First-principles data

compound  space group  case  theory  remark  result  observed
AgPt2IrMo4  Pmm2, No. 25  biaxially strained by +0.75% in the (001) plane  r²SCAN  -  longest distance from Ir to its first shell of neighbours 2.788 Å; strain normal to the (001) plane -0.544 %  -
HgAuGe8  C222, No. 21  -  GGA-PBEsol  doubtful  density of states at the Fermi level 0.335 states/eV per atom  -
ZnCa2O3  Immm, No. 71  biaxially strained by +1.2% in the (001) plane  GGA-PBE  -  longest distance from O to its first shell of neighbours 2.427 Å; strain normal to the (001) plane -0.712 %  -
sodium tetrachlorobismuthate (NaBiCl4)  -  two-dimensional crystal  RPBE  -  ionization energy 7.67 eV  -
Mn3GaP  Pm-3m  -  HSE03  not the ground state  theoretical band gap 0.00 eV  -
calcium phosphide (Ca3P2)  P-3m1, No. 164  -  GGA-PBEsol  -  volume 25.3 Å³/atom  -
Bi2Y  Cmce, No. 64  -  GGA-PBEsol  -  volume 29.6 Å³/atom  -
Al2Au2YK  Cm, No. 8  -  PET-OMat-S (machine-learned potential)  without LO-TO splitting  highest zone-center phonon frequency 308 cm-1  -
Sc2InGaN4  Cmmm  -  GGA-PBE  -  elastic Debye temperature 646.8 K  -
Zn3Cd3STe5  Pmmm  -  MACE-MPA-0 (machine-learned potential)  without LO-TO splitting  highest zone-center phonon frequency 198 cm-1  -
t-platinum dibismuthide  -  under biaxial strain of -4.5% in the (0001) plane, other dimensions fixed  LDA  -  density of states within about 0.2 eV of the Fermi level 0.344 states/eV per atom; energy relative to the unstrained cell 70.18 meV/atom; mean in-plane stress, positive in tension -11.16 GPa  -
Al4In2N5Sb  P3m1, No. 156  biaxially strained by -1% in the (0001) plane  rev-vdW-DF2  -  strain normal to the (0001) plane 0.363 %  -
ZnHgS2  P3m1, No. 156  at 3 GPa  r²SCAN  -  volume 21.7 Å³/atom  -
Ni6As2P  P-6, No. 174  biaxially strained by +0.75% in the (0001) plane  SevenNet-l3i5 (machine-learned potential)  -  energy relative to the unstrained cell 0.204 meV/atom; mean in-plane stress, positive in tension 0.279 GPa  -
2H-tin disulfide  P-3m1, No. 164  under biaxial strain of +2.4% in the (0001) plane, other dimensions fixed  GW (G₀W₀@PBE)  -  theoretical smallest direct gap 2.064 eV  unstrained SnS2 (P-3m1): smallest direct gap 2.88 eV (optical measurement)
InCdScO4  Imma, No. 74  uniaxial [100] strain of -3%  GGA-PBE  doubtful  hole mass (harmonic mean over directions) 1.339 m_e  -